First-principles data

crystal	space group	method	result	lab value
Al2Ge2O7	Fdd2	DFT (r2SCAN)	V/N 11 Å3/atom	Al2Ge2O7 (C2/c): volume 11.39 Å³/atom (diffraction)
Y3Si	P4_2/n	DFT (r2SCAN)	heat of formation -0.5 eV/atom	-